Computed values

Experiment gives TiSi2 (Fddd) a formation enthalpy of -171 kJ/mol (solute-solvent drop calorimetry). Calculations on cubic TiSi$_{2}$ (Fm-3m, cubic) with PBEsol yield an energy of formation of 0.09 eV/atom.
Calculations on trigonal Cd$_{3}$S$_{2}$Se (P3m1, trigonal) with PBEsol yield an energy of formation of -0.59 eV/atom.